DFT (PBE) gives T′-Nd2CuO4 [I4/mmm] (-1% biaxial strain in the (001) plane) a strain component in the direction normal to (001) of 0.567 %.

MACE-MPA-0+D3(BJ) (machine-learned potential) gives Al4HfTiO10 (aluminum hafnium titanium oxide) [Amm2] a lowest zone-centre optic mode frequency (negative when imaginary) of 125.4 cm-1.

DFT-LDA predicts that Sc2BN3 [P-3m1] has a lowest zone-centre optic mode frequency (negative when imaginary) of -515.3 cm-1.

DFT (PBE) predicts that Ta2NbSbO10 [Amm2] has an effective mass of electrons of 1.40 m0.

DFT (PBEsol) predicts that intermetallic NbAg7 [Im-3m] has an electronic density of states near the Fermi level (within about 0.2 eV) of 1.658 states/eV per atom.

GW (G₀W₀@PBE) predicts that 3C-SiC has a calculated electronic band gap of 2.25 eV. Measurements on SiC (F-43m) find a band gap of 2.2 eV (β (cubic, diamond-type)).

RPBE+D3 gives Al4SbAs3 [P3m1] a lowest zone-centre optic mode frequency (negative when imaginary) of 45.70 cm-1.

DFT (PBE) gives MgZn2O3 (magnesium zinc oxide) [Cmc2_1] ((010) plane strained biaxially by -1%) a calculated electronic band gap of 1.44 eV. Experiment gives MgZn2O3 (alloy, P63mc) a band gap of 3.99 eV (film, optical transmission).

DFT (PBEsol) predicts that GaN (gallium nitride) (remark: without LO-TO splitting) has a highest phonon wavenumber at q = 0 (without LO–TO splitting) of 678 cm-1. In experiments on it, the highest zone-centre phonon is 692 cm⁻¹ (300 K, inelastic x-ray scattering).

DFT (PBE) gives Rb2ScAgBr6 (rubidium scandium silver bromide) [Fm-3m] ((111) plane strained biaxially by +1.5%) an effective mass of electrons of 0.52 m0.

DFT (PBE) predicts that Cd2HgZnS4 (cadmium mercury zinc sulfide) [P3m1] has a stiffness matrix element C13 of 38.75 GPa, a stiffness matrix element C33 of 100.6 GPa, a stiffness matrix element C44 of 16.19 GPa, a Poisson's ratio (Voigt–Reuss–Hill average) of 0.349, a polycrystalline longitudinal sound velocity of 3.924 km s⁻¹ and a vt (polycrystal) of 1.890 km s⁻¹.

DFT (PBE) gives RuSeTe [Pmn2_1] an enthalpy of formation of -0.34 eV/atom.